Simulation summary

Formula, Space group, System, experiment, Theory, Remark, Mean atomic volume [Å³ per atom]
Ba-Ca-Bi compound BaCaBi, P4/nmm, -, -, HSE06, -, 39.7
hafnium niobium boride (Hf2NbB4), Immm, -, -, PBEsol, -, 11.0
La-Cu-Sn compound LaCuSn2, Cmcm, -, -, r2SCAN, -, 24.5
tantalum oxide (TaO2), R-3m, -, TaO2 (I41/a): volume = 11.31 Å³/atom (diffraction), r²SCAN+D3(BJ), -, 12.4
Pt2MoSe5Te, Cm, [010] axis strained uniaxially by -0.75%, -, rev-vdW-DF2, -, 22.9
silver gold nickel antimonide (AgAuNiSb), P3m1, -, -, HSE06, -, 18.2
Sc-Mn-Pt compound ScMnPt2, P4/mmm, -, -, SevenNet-0 (machine-learned potential), -, 16.3
YRh2P2, P4/nmm, -, -, PBEsol, -, 15.5
In4SiO8, C2/m, -, -, PBEsol, -, 13.0
B5NPSb3, Cm, -, -, r2SCAN, -, 14.2
Ga4Ge4Te3S, Pm, -, -, r²SCAN+D3(BJ), -, 26.5
Cd6Mg2S5Se3, P3m1, -, -, PBEsol, -, 25.5
tantalum iridium silicide (TaIrSi), Pnma, -, volume = 14.64 Å³/atom (diffraction), PBEsol, -, 14.5
Pb3SnS4, C2/c, -0.5% uniaxial strain along [001], -, HSE06, -, 26.0
scheelite-type HfGeO4, -, -, volume = 10.34 Å³/atom (diffraction), r2SCAN, -, 10.3
Nb5Ru, Cmmm, -, -, PBEsol, -, 16.7
Zr5TaRu8Ga2, P2/m, +2.4% biaxial strain in the (100) plane, -, HSE06, -, 16.4
vanadium tungsten carbide (V3WC4), P4/mmm, -, -, mBEEF, -, 9.2
Co-Ag compound CoAg, R-3m, ε_biax = +0.8% in the (0001) plane, -, r2SCAN, -, 14.5
CFN, Imm2, -, -, LDA, doubtful, 14.1
CaCo3V4O12, Im-3, -, -, PET-OMat-S (machine-learned potential), -, 10.3
C26H17F2NO4, P-1, -, "volume = 10.11 Å³/atom (173 K, diffraction)", rVV10, -, 9.7
Ru4CoPtAl6, P4/mmm, -1% biaxial strain in the (001) plane, -, PBEsol, -, 12.9
tin selenide (SnSe), F-43m, -, SnSe (Fm-3m): volume = 27.27 Å³/atom (diffraction), LDA, -, 35.7
Ge4Si7C, P3m1, ε_biax = +1.5% in the (0001) plane, -, r2SCAN, -, 19.8
PbGe2Si5, Pmm2, -, -, PBEsol, -, 22.7
C12H4F4Cl2O2, P-1, -, -, PET-OMat-S+D3(BJ) (machine-learned potential), doubtful: it relaxed to a cell whose proportions differ from the given one's by over 8%, 12.9
Bi4Sb2Te9, Cm, -, -, GFN1-xTB (tight binding), -, 30.1
Sn4HfS4Se6, P3m1, ε_biax = -1% in the (0001) plane, -, r²SCAN+D3(BJ), -, 24.4
zirconium niobium carbide (ZrNbC), P-3m1, under an applied pressure of 2.5 GPa, -, SevenNet-l3i5 (machine-learned potential), -, 15.8
Rb2SrCdSb2, P-4m2, -, -, PET-OMAD-S (machine-learned potential), -, 37.5
Ir-Ni compound Ir8Ni3, C2/m, under an applied pressure of 7.5 GPa, -, PET-MAD-S 1.6 (machine-learned potential), -, 13.0